{"formula": "BaSrCuGa", "sg": "R3m", "xc": "PET-MAD-S 1.6 (machine-learned potential)", "remark": "without LO-TO splitting", "highest-frequency Γ mode without LO–TO splitting [cm^-1]": 162}
{"formula": "tetragonal bismuth oxytelluride", "sg": "I4/mmm", "case": "+1.6% biaxial strain in the (001) plane, other dimensions held", "xc": "MACE-MPA-0 (machine-learned potential)", "remark": "without LO-TO splitting", "highest-frequency Γ mode without LO–TO splitting [cm^-1]": 378}
{"formula": "cubic LiHfRhSi", "sg": "F-43m", "xc": "LDA", "orientationally averaged effective hole mass (harmonic average) [m_0]": 0.918}
{"formula": "tetragonal MgLaY", "sg": "I4mm", "case": "+1.12% shear strain between [110] and [001]", "xc": "r2SCAN", "density of states within about 0.4 eV of the Fermi energy [states/eV per atom]": 1.150, "strain energy [meV per atom]": 0.414, "shearing stress (τ) [GPa]": 0.383}
{"formula": "Pb4SnSe5", "sg": "R-3m", "xc": "r2SCAN", "V/N [A^3/atom]": 29.0}
{"formula": "rhombohedral MgInAlO4", "sg": "R3m", "case": "+1% uniaxial strain along [0001]", "xc": "HSE06", "calculated VBM–CBM gap [eV]": 4.27}
{"formula": "rhombohedral ordered Ga0.2Al0.8P0.8As0.2", "sg": "R3m", "xc": "PBEsol", "frequency of the lowest Γ-point optical mode (negative values denote imaginary frequencies) [cm^-1]": 55.46, "average lattice thermal conductivity at 300 K [W m-1 K-1]": 39.95, "phonon thermal conductivity perpendicular to the c-axis at 300 K [W m-1 K-1]": 47.41, "lattice thermal conductivity κL along c at 300 K [W m-1 K-1]": 25.02, "lattice thermal conductivity (κxx + κyy + κzz)/3 at 300 K with one isotope per element [W m-1 K-1]": 40.35}
{"formula": "Mg2Sn2GeO8", "sg": "C2", "xc": "r²SCAN+D3(BJ)-ATM", "static dielectric constant κ": 9.2}
{"formula": "Ra4AsP3H4", "sg": "R3m", "xc": "PBEsol", "remark": "doubtful", "static dielectric constant κ": 16.1}
{"formula": "Hg3CdS2Se2", "sg": "Cmm2", "xc": "PBEsol", "V/N [A^3/atom]": 26.9}
{"formula": "trigonal VTiSiC3", "sg": "P3m1", "case": "at 1.5 GPa", "xc": "PET-OMat-S (machine-learned potential)", "frequency of the lowest Γ-point optical mode (negative values denote imaginary frequencies) [cm^-1]": 99.21}
{"formula": "1T-TaSe2", "sg": "P-3m1", "xc": "vdW-DF3-opt2", "V/N [A^3/atom]": 21.7, "measured": "TaSe2 (P63/mmc): volume 21.67 Å³/atom (diffraction)"}
{"formula": "tetragonal Ti2CuIn", "sg": "P4/mmm", "xc": "HSE12s", "calculated VBM–CBM gap [eV]": 0.00}
{"formula": "trigonal Li3LuSc2Te6", "sg": "P-31m", "xc": "PBEsol", "orientationally averaged effective hole mass (harmonic average) [m_0]": 0.261, "VRH shear modulus G [GPa]": 26.72, "Hill-averaged Young's modulus [GPa]": 64.90, "highest Γ-point phonon frequency of the simulation cell [cm^-1]": 304.4, "mixing enthalpy with respect to P-3m1 LiLuTe2 and P-3m1 LiScTe2 [meV per atom]": 2.624, "Poisson's ratio (Hill)": 0.214}
{"formula": "chalcopyrite zinc germanium dinitride", "xc": "PBEsol", "remark": "without LO-TO splitting", "highest-frequency Γ mode without LO–TO splitting [cm^-1]": 746, "measured": "ZnGeN2 (Pna21): highest zone-centre phonon 785.9 cm⁻¹ (single crystal, polarized micro-Raman)"}
{"formula": "scheelite zirconium orthogermanate", "case": "+1.5% biaxial strain in the (001) plane, other dimensions held", "xc": "PBEsol", "frequency of the lowest Γ-point optical mode (negative values denote imaginary frequencies) [cm^-1]": 158.4}
{"formula": "orthorhombic Zr2Ti3VO2", "sg": "Imm2", "case": "-3.6% uniaxial strain along [010], other dimensions held", "xc": "PBEsol", "remark": "without LO-TO splitting", "highest-frequency Γ mode without LO–TO splitting [cm^-1]": 577}
{"formula": "tetragonal Ba2InO3F", "sg": "P4/nmm", "case": "-1% biaxial strain in the (001) plane", "xc": "GW (G₀W₀@HSE06)", "calculated lowest direct bandgap [eV]": 5.204}
{"formula": "Ga4NAs2Sb", "sg": "I-42m", "xc": "MACE-MPA-0 (machine-learned potential)", "c44 [GPa]": 36.62, "Poisson's ratio (Hill)": 0.283, "polycrystalline P-wave velocity [km/s]": 4.289, "S-wave velocity of the polycrystalline material [km/s]": 2.359, "Debye temperature ΘD from the average sound velocity [K]": 282.4}
{"formula": "Hf4CoPd", "sg": "P4/mmm", "xc": "r2SCAN", "enthalpy of formation [eV per atom]": -0.37}
{"formula": "tetragonal PbMg2H6", "sg": "P4/mmm", "xc": "EV93", "relative permittivity εr (electronic contribution, averaged over directions)": 4.813, "long-wavelength refractive index n∞ averaged over polarisation directions": 2.194, "extraordinary minus ordinary refractive index": -0.377}
{"formula": "tetragonal RbNaCdSnS4", "sg": "I-4", "xc": "PET-OMAD-S (machine-learned potential)", "enthalpy of formation [eV per atom]": -0.83}
{"formula": "orthorhombic Ca2NiPtGa", "sg": "Imm2", "case": "at 3 GPa", "xc": "PBEsol", "density of states within about 0.2 eV of the Fermi energy [states/eV per atom]": 0.507}
{"formula": "monoclinic ordered In0.25Al0.75As0.25Sb0.75", "sg": "Cm", "case": "at 1 GPa", "xc": "PBEsol", "remark": "without LO-TO splitting", "highest-frequency Γ mode without LO–TO splitting [cm^-1]": 353}